Simulation summary

Task: estimate the HSE06@PBE result for the (11-20) facet of C2 Cs2 Pd1 [P-3m1] (8.6 Å thick film).
Answer: calculated E_g^dir 2.268 eV

Q: What does LDA give for α-cristobalite SiO2 [P41212]?
A: The calculated E_g^dir is 5.312 eV.
In the lab, SiO2 (P42/mnm) shows an optical gap of 8.75 eV (single crystal, 290 K, optical absorption threshold).